Simulation summary

* Y3InC (space group Pm-3m, #221), biaxial ε∥ = -1.2%, (110) plane: GGA-PBEsol (remark: without LO-TO splitting) top zone-centre optical mode 341 1/cm
* InP, biaxial ε∥ = +1.5%, (001) plane: CHGNet 0.3.0 (machine-learned potential) (remark: without LO-TO splitting) top zone-centre optical mode 208 1/cm; vs measured: unstrained InP (zinc blende, F-43m): highest zone-centre phonon = 302 cm⁻¹ (confocal micro-Raman)
* Hf4TiN5 (space group R-3m): SevenNet-l3i5 (machine-learned potential) (remark: without LO-TO splitting) top zone-centre optical mode 532 1/cm
* MoCoP2 (space group P-3m1, #164): MACE-MPA-0 (machine-learned potential) (remark: without LO-TO splitting) top zone-centre optical mode 360 1/cm